Calculated properties

Crystal, Symmetry, System, Theory, Remark, Result, experiment
europium(II) carbonate (EuCO3), Pnma, -, DFT (r2SCAN), -, electron density of states mass 0.68 m_e; effective density of conduction states at 300 K 1.4e+19 per cm³; distance to the next conduction band of its spin 0.65 eV; distance to the conduction bottom of the other spin 0.18 eV; hole mass 39 m_e; hole density of states mass 22 m_e, -
Cs2MgNp2S6, C2/m, -, r²SCAN+rVV10, -, mean Bader charge (Cs) 0.82 e; mean Bader charge (Mg) 1.71 e; mean Bader charge (Np) 2.06 e; mean Bader charge (S) -1.24 e, -
Na2DyHoTe4, P2/m, -, r²SCAN+rVV10, 4f levels left out, energy above hull 0.0 meV/atom; density 5.95 g/cm³; formation energy with spin-orbit coupling -1.550 eV/atom, -
Ti2NiPtCu2Al2, P-4m2, -, DFT (r2SCAN), -, colour CIELAB (L*) 73; colour CIELAB (a*) 3; colour CIELAB (b*) 4; colour CIELAB (C*) 5, -
Th2IrAs2, P63/mmc, -, DFT (r2SCAN), -, states at the Fermi level 0.62 per eV per atom, -
ZrMn6Sn6, P6/mmm, -, DFT (r2SCAN), -, "electrons per atom (filled shells, Zr 4d) 3.3; band centre from the Fermi level (filled shells, Zr 4d) -1.79 eV; electrons per atom (filled shells, Mn 3d) 5.7; band centre from the Fermi level (filled shells, Mn 3d) -2.79 eV; electrons per atom (filled shells, Sn 5s) 1.5; band centre from the Fermi level (filled shells, Sn 5s) -7.77 eV", -
TlNpSnSe3, P21/m, 119Sn Mössbauer spectrum, r²SCAN+rVV10, -, isomer shift against CaSnO3 or SnO2 (Sn) 2.87 mm/s; quadrupole splitting (Sn) 0.85 mm/s; field gradient Vzz (Sn) -9.61 ×10²¹ V/m²; field gradient's asymmetry (Sn) 0.65, -
BiAuO3, Cmcm, -, DFT (r2SCAN), -, nearest neighbours (Au–O) 1.98 Å; nearest neighbours (Bi–O) 2.42 Å, -
Ta3WB4, Pm, -, DFT (r2SCAN), -, plasma frequency 5.20 eV; rms Fermi velocity 6.73 ×10⁵ m/s; resistivity times mean free path 13.3 ×10⁻¹⁶ Ω m²; lowest plasma frequency 4.45 eV; highest plasma frequency 6.04 eV; resistivity times mean free path along best axis 10.5 ×10⁻¹⁶ Ω m², -
KSbS2, C2/c, -, r²SCAN+rVV10, -, electron mass (at 5° from a) 0.41 m_e; electron mass (along b) 0.44 m_e; electron mass (at 5° from the normal to the ab plane) 4.8 m_e, -
Y2Au4InGa3, P-4m2, -, DFT (r2SCAN), -, mean Bader basin volume (Y) 16.9 Å³; mean Bader basin volume (Au) 25.6 Å³; mean Bader basin volume (In) 19.5 Å³; mean Bader basin volume (Ga) 16.0 Å³, -
Cs3LiPu2Cl9, P-3m1, -, r²SCAN+U, -, calculated band gap 0.0 eV, -
GdY2Mg3ZnGa2, Amm2, -, DFT (r2SCAN), -, mean Bader charge (Gd) 1.30 e; mean Bader charge (Y) 1.51 e; mean Bader charge (Mg) 1.32 e; mean Bader charge (Zn) -3.03 e; mean Bader charge (Ga) -2.62 e, -
MgGaVO4, P4122, -, r²SCAN+U shifted to the HSE06 gap, -, refractive index at long wavelengths 1.92; electronic permittivity 3.67; refractive index at 589 nm 1.95; birefringence at long wavelengths 0.064; birefringence at 589 nm 0.073; Abbe number 32, -
Mg8PdSn2, Immm, -, DFT (r2SCAN), -, states at the Fermi level per eV per atom of its element (Pd 4d) 0.083; states at the Fermi level per eV per atom of its element (Sn 5s) 0.033; states at the Fermi level per eV per atom of its element (Sn 5p) 0.42, -
C11H9ClN4OS2, P-1, -, r²SCAN+rVV10, -, quadrupole coupling size (Cl) 68.2 MHz; highest NQR line (Cl) 34.2 MHz, -
ScPt9Al2, P4/mmm, -, DFT (r2SCAN), -, resistivity times mean free path along worst axis 17.9 ×10⁻¹⁶ Ω m², -
Pd2Au3In3, P-62m, -, DFT (r2SCAN), -, formation energy -0.4 eV/atom, -
TaPt9Ga2, P4/mmm, -, DFT (r2SCAN), -, mean Bader charge (Ta) 1.90 e; mean Bader charge (Pt) -0.42 e; mean Bader charge (Ga) 0.96 e, -
molybdenum phosphide (MoP), I41md, -, DFT (r2SCAN), "metallic, and in good metals electrons carry most of the heat", electronic thermal conductivity by Wiedemann Franz at 300 K 26 W/(m K); bulk over shear modulus 1.86; longitudinal sound speed 7.37 km/s; transverse sound speed 4.12 km/s; mean sound speed 4.59 km/s; Debye temperature 561 K; minimum lattice thermal conductivity 1.5 W/(m K), "MoP (hexagonal WC-type, P-6m2): Debye temperature = 573 K (single crystal, calorimetric, specific heat)"
V2SiO5, Fddd, -, r²SCAN+U, -, "electrons per atom (filled shells, V 3d) 3.1; band centre from the valence band top (filled shells, V 3d) -2.43 eV; electrons per atom (filled shells, Si 3p) 0.9; band centre from the valence band top (filled shells, Si 3p) -6.26 eV; electrons per atom (filled shells, O 2p) 5.1; band centre from the valence band top (filled shells, O 2p) -4.59 eV", -
Ba6RhP2Br3, C2/m, -, r²SCAN+rVV10 shifted to the HSE06 gap, -, calculated onset above band gap 0.06 eV; onset of direct absorption at 10 per μm 2.30 eV; direct absorption at 589 nm 3.4 per μm; efficiency of an ideal solar cell 0.5 μm thick by direct absorption 21.1 %, -
bismuth trifluoride (BiF3), Pnma, -, r²SCAN shifted to the HSE06 gap, -, onset of direct absorption at 1 per μm 6.28 eV; calculated onset above band gap 0.11 eV; onset of direct absorption at 10 per μm 6.29 eV; direct absorption at 589 nm 0.00 per μm; efficiency of an ideal solar cell 0.5 μm thick by direct absorption 0.0 %, -
TmP5O14, C2/c, -, DFT (r2SCAN), -, mean Bader basin volume (Tm) 11.8 Å³; mean Bader basin volume (P) 2.9 Å³; mean Bader basin volume (O) 16.0 Å³, -
La2PdPt4Zn3, P-4m2, -, DFT (r2SCAN), -, formation energy -0.9 eV/atom, -
Ca5Pd4In, P4/mmm, -, DFT (r2SCAN), -, plasma frequency 4.79 eV; rms Fermi velocity 7.27 ×10⁵ m/s; resistivity times mean free path 17.0 ×10⁻¹⁶ Ω m²; lowest plasma frequency 4.62 eV; highest plasma frequency 5.13 eV; resistivity times mean free path along best axis 13.7 ×10⁻¹⁶ Ω m², -
FeNi9Zn2, P4/mmm, -, DFT (r2SCAN), -, magnetisation 0.70 T; spin polarisation at Fermi level -44 %, -
C7H5N3O6, P-1, -, hybrid DFT (HSE06), -, calculated least direct gap 3.90 eV; calculated band gap with spin-orbit coupling 3.86 eV, -
BaRhCuSb2, P4/nmm, -, DFT (r2SCAN), -, mean Bader basin volume (Ba) 25.5 Å³; mean Bader basin volume (Rh) 21.6 Å³; mean Bader basin volume (Cu) 16.8 Å³; mean Bader basin volume (Sb) 26.9 Å³, -
Ta2V3Al, R-3m, -, DFT (r2SCAN), -, unscreened plasma energy of free electrons 3.88 eV; lowest plasmon 20.14 eV; plasmonic quality −ε1/ε2 at 633 nm 0.03; sunlight absorbed by an opaque piece 37 %; daylight through a 10 nm film 18 %; width of hyperbolic range 0.00 eV, -
Ba3CaPdO6, R-3c, -, DFT (r2SCAN), -, "electrons per atom (filled shells, Ba 5p) 5.9; band centre from the valence band top (filled shells, Ba 5p) -10.93 eV; electrons per atom (filled shells, Pd 4d) 8.0; band centre from the valence band top (filled shells, Pd 4d) -3.48 eV; electrons per atom (filled shells, O 2p) 5.2; band centre from the valence band top (filled shells, O 2p) -1.75 eV", -
Ti4GeBi2, I4/mcm, -, DFT (r2SCAN), -, states at Fermi level with spin-orbit coupling 0.85 per eV per atom, -